DFT results

Compound	Space group	Case	Theory	Remark	Calculated band gap [eV]	measured
CrCoS2Br2	Pmm2	nanosheet, 1 layer	rev-vdW-DF2	-	0.00	-
Na3SbSe3S	R3m	-	r²SCAN	-	1.57	-
chalcopyrite GaCuSe2 (110)	-	4.0 Å film	LDA	-	1.93	bulk GaCuSe2 (chalcopyrite, I-42d): band gap 1.63 eV (298 K)
Lu2Pt2BiSb	R3m	(11-20) surface, 6.9 Å film	GGA-PBE	-	0.00	-
ordered Hf0.5Zr0.5STe	-	nanosheet	AM05	-	0.00	-
ordered In0.6Ga0.4P0.4As0.6 (11-20)	R3m	4.1 Å film	LDA	-	1.69	-
zinc-blende AlP	F-43m	(110) surface, 5.8 Å film	HSE06	-	1.05	bulk AlP (F-43m): band gap 2.45 eV (300 K, indirect absorption edge)
CuCo (10-10)	P6_3/mmc	6.4 Å film	RPBE	-	0.00	-
gamma-GaSe	-	nanosheet, 3 layers	r2SCAN+rVV10	-	1.66	GaSe (R3m): band gap 2.3 eV (film, doped, 3 layers, 77 K, Scanning tunnelling spectroscopy)
CsKH2F4	I422	-	RPBE	-	6.58	-
Mg2SnSiN4	Pc	-	HSE06@PBE	-	3.53	-
Pt2Mo	-	(001)-oriented slab, about 12 Å thick	SCAN	-	0.00	-
α-SnSe	Pnma	-	HSE06	doubtful: the k-points may have missed a band edge, or a crossing of bands	1.26	band gap 0.9 eV (orthorhombic)
beta-Ga2O3	C2/m	-	HSE06@PBE	-	4.01	band gap 4.9 eV (monoclinic)
ZnLi3Ag4	Im-3m	-	GGA-PBEsol	-	0.00	-
NaLiH2	P4/mmm	-	GW (G₀W₀@PBE)	-	5.77	-
GaAlN2	P3m1	(11-20) surface, 6.3 Å film	GGA-PBEsol	-	2.26	-
NaPF6 (001)	Fm-3m	11.7 Å film	PBE0@PBE	-	10.27	-
ZrSiO4	I41/amd	-	B3LYP	-	6.88	band gap 6.5 eV (body-centred tetragonal, approximate)
ZnSiN2	R3m	-	PBE0@PBE	-	2.75	-
zinc-blende BP	F-43m	(110) surface, 6.4 Å film	HSE06@PBE	-	1.43	bulk BP (zinc blende, F-43m): band gap 2.0 eV
CdZn3O4	Amm2	-	GW (G₀W₀@PBE)	-	1.15	CdZn3O4 (alloy, P63mc): band gap 2.46 eV (film, near-band-edge luminescence)
MoTa6 (001)	C2/m	14.5 Å film	GGA-PBE	-	0.00	-
BeCdHgSe3	P3m1	(11-20) surface, 4.1 Å film	r²SCAN	-	2.35	-
TiO2(B)	C2/m	(001) surface, 19.0 Å film	LAK	-	3.01	TiO2 (TiO2 (B), C2/m): band gap 3.0 eV (n-type)
Al3Ni2Co (10-10)	P-3m1	7.0 Å film	GGA-PBEsol	-	0.00	-
Li2TiMoO6	R3	-	revPBE	-	2.57	-
Cs2H4AsPO8	Pm	-	GGA-PBEsol	-	4.35	-
B2NP (11-20)	P3m1	5.8 Å film	optB88-vdW	-	0.97	-
beta-Ge3N4 (0001)	P6_3/m	4.6 Å film	HSE06@PBE	-	1.45	-
ordered Ca3Sn0.5Ge0.5O	P4/mmm	-	r²SCAN	doubtful: the gap is so narrow that the bands may be crossed or inverted	0.13	-
diamond cubic Si (001)	-	10.9 Å film, hydrogen-capped	HSE06	-	1.85	bulk Si (diamond cubic, Fd-3m): band gap 1.17 eV (0 K, literature experimental gap versus temperature)